DFT results

ZrSeS (No. 156) was studied in vdW-DF-cx, where its formation energy per atom equals -1.49 eV atom⁻¹.
Within r2SCAN+rVV10 with independent particles and HSE06's gap, chalcopyrite CdGeAs₂ (structure relaxed with r2SCAN+rVV10) is found to have an optical dielectric constant of 13.2. In experiments on CdGeAs2 (I-42d), the electronic permittivity is 12.253 (chalcopyrite, in the basal plane).
Within DFT-PBE, Ba₂CuTeO₆ (No. 12) (remark: it relaxed far from the starting structure; the highest polar mode's) is found to have a zone-centre transverse optical phonon frequency of 628 cm⁻¹.
argutite (GeO₂) was studied in HSEsol, where its formation energy per atom equals -1.82 eV atom⁻¹. In the lab, it shows a formation enthalpy of -580.1 kJ/mol (298.15 K).
Within revPBE, Th₃N₄ (No. 166) is found to have a unit-cell edge length a of 3.889 Å and a c-axis length of 27.693 Å. In experiments on Th3N4 (R-3m), a = 3.871, c = 27.385 Å (Al4C3 type, 298 K, X-ray powder diffraction).
Within vdW-DF-cx, YAl₂ (No. 227) is found to have a K_0 of 84 GPa. As measured, YAl2 (Fd-3m) has a bulk modulus of 80 GPa.
Within rev-vdW-DF2, Fe3P (I-4) is found to have a formation energy per atom of -0.36 eV atom⁻¹. Measurements on it find a formation enthalpy of -39 kcal/mol, or -0.423 eV/atom (298 K).
NaOsO3 (Pnma) was studied in SCAN, where its formation energy per atom equals -1.43 eV atom⁻¹.
Within DFT-PBEsol, Ba2BiInSe5 (Cmc21) is found to have a unit-cell edge length a of 4.299 Å, a cell parameter along the b axis of 18.948 Å and a c-axis length of 13.069 Å. In experiments on it, a = 4.328, b = 19.117, c = 13.181 Å (293 K, diffraction, on the paper's own axes).
Within MS2, YGG (Y₃Ga₅O₁₂) is found to have a formation energy per atom of -2.63 eV atom⁻¹.
Within DFT-HSE06, diamond-cubic Ge (No. 227) is found to have a K_0 of 73 GPa. When it is measured, the bulk modulus is 76.8 GPa.
Within RPBE, scheelite-type CaMoO₄ (remark: without LO-TO splitting) is found to have a highest optical phonon frequency at Γ of 855 cm⁻¹. Experiment gives it a highest zone-centre phonon of 879 cm⁻¹ (spontaneous Raman).
Within HSE06+D3, sursassite (Mn₂Al₃Si₃O₁₁(OH)₃) (remark: D3 may have made this false) is found to have a calculated band gap of 5.21 eV.
Ba₂GdInTe₅ (No. 36) was studied in LAK, where its formation energy per atom equals -1.47 eV atom⁻¹.
Within HSE06, corrected for spin-orbit coupling, β-CdTeO3 (Pnma) is found to have a calculated band gap of 3.86 eV. Measurements on CdTeO3 (phase not stated) find a band gap of 3.9 eV (direct).
HfNiSn half-Heusler was studied in RPBE, where its shear modulus of a randomly oriented polycrystal equals 73.6 GPa, its isotropic Young's modulus equals 183 GPa, its aggregate Poisson's ratio equals 0.243, its C11 equals 224 GPa, its C12 equals 65.8 GPa and its C13 equals 65.8 GPa. In the lab, it shows a shear modulus of 65.9 GPa (half-Heusler, isotropic polycrystal, printed as c44, RUS), a Young's modulus of 161.1 GPa (half-Heusler, polycrystal, RUS) and a Poisson's ratio of 0.223 (half-Heusler, polycrystal, RUS).
Within vdW-DF-cx, zinc-blende HgSe (F-43m) is found to have a K_0 of 49 GPa. As measured, it has a bulk modulus of 48.3 GPa.
TiNiSb (F-43m) was studied in DFT-PBE, where its formation energy per atom equals -0.49 eV atom⁻¹.
Within optB88-vdW, mullite-type BiMn₂O₅ is found to have a spin moment at the Mn site of 2.98 μ_B.
Within TASK, orthorhombic alpha-CuSCN (structure relaxed at the r²SCAN level) is found to have a calculated smallest direct band-gap energy E_g,dir of 3.03 eV. As measured, CuSCN (rhombohedral beta-CuSCN, R3m) has a smallest direct gap of 3.84 eV (film, UV-vis absorption).
Within PBEsol, at 300 K with vibrations, on the crystal relaxed again in that, rocksalt RbBr (No. 225) is found to have a volume of 41.6 Å³ per atom. Experiment gives RbBr (Fm-3m) a volume of 40.65 Å³/atom (diffraction).
Within DFT-r2SCAN, β-CdP2 (P43212) (on the r2SCAN+rVV10 structure) is found to have an optical dielectric constant of 8.92. When CdP2 (tetragonal) is measured, the electronic permittivity is 8.1 (single crystal, in the basal plane, 300 K, infrared reflectivity oscillator fit).
Within vdW-DF3-opt2, CuCd(SeO3)2 (P21/c) (remark: in its own antiferromagnetic order) is found to have a magnetic moment of 0.00 μ_B/atom.
Within PBE0, zinc-blende InAs (F-43m) (on the r2SCAN+rVV10 structure) is found to have a calculated smallest direct band-gap energy E_g,dir of 0.95 eV. In the lab, it shows a band gap of 0.36 eV (cubic, 300 K).
SiB6 (Pm-3m) was studied in r2SCANh, where its formation energy per atom equals 0.52 eV atom⁻¹. As measured, SiB6 (phase not stated) has a formation enthalpy of -122 kJ/mol.
CdI2-type MnI₂ was studied in r2SCAN+D3 (remark: D3 may have made this false), where its calculated band gap equals 2.49 eV. When MnI2 (P-3m1) is measured, the band gap is 4.4 eV (film, 1 layer, scanning tunnelling microscopy and spectroscopy).
marcasite FeTe2 (Pnnm) was studied in revPBE+D3, where its spin moment at the Fe site equals 0.00 μ_B.
Within RPA, Heusler Co₂FeGa (structure relaxed at the r²SCAN level) is found to have an energy of cohesion of 4.09 eV atom⁻¹.
Within HSEsol, BaNiF₄ (No. 36) (remark: in its own antiferromagnetic order) is found to have a magnetic moment of 0.00 μ_B/atom.
Os₂Si₃ (No. 60) was studied in DFT-r2SCAN, where its calculated band gap equals 0.97 eV. In experiments on it, the band gap is 2.3 eV (direct, approximate).
Ba₂B₁₀O₁₇ (No. 2) was studied in optB86b-vdW, where its volume equals 10.6 Å³ per atom. Experimentally, it has a volume of 10.64 Å³/atom (296 K, diffraction).
Within PBE0, empressite (AgTe) is found to have a volume of 26.9 Å³ per atom. Experimentally, it has a volume of 25.74 Å³/atom (diffraction).